Computed values

GGA-PBEsol run on B1 potassium chloride, 4 GPa (remark: without LO-TO splitting) finished: ω_max(Γ) = 193 1/cm; vs experiment: KCl (Fm-3m) at ambient pressure: highest zone-centre phonon = 145.4 cm⁻¹
GGA-PBEsol run on fluorite-type PtGa2 finished: θ_D from the mean sound velocity = 190.5 K
r²SCAN run on Nb2HfC (P63/mmc, No. 194) (remark: without LO-TO splitting) finished: ω_max(Γ) = 604 1/cm
optB88-vdW run on fluorite-type lead fluoride finished: B_0 = 77 GPa; vs experiment: bulk modulus = 63 GPa (at 296 K, from adiabatic elastic data)
PET-OMAD-S (machine-learned potential) run on SnHgS2 (P-4m2, No. 115) finished: E_f = -0.14 eV/atom
r²SCAN run on L12 Ni3Ge, uniaxial [111] strain of +2.4% (remark: doubtful) finished: DOS within ~0.2 eV of E_F = 0.498 states/eV per atom
PBEsol+D3 run on rock-salt calcium selenide (Fm-3m, No. 225) finished: volume = 24.9 Å3/atom
revPBE+D3(BJ) run on antifluorite rubidium sulfide (Fm-3m, No. 225), 6 GPa finished: volume = 31.5 Å3/atom; vs experiment: Rb2S (Fm-3m) at ambient pressure: volume = 37.31 Å³/atom (diffraction)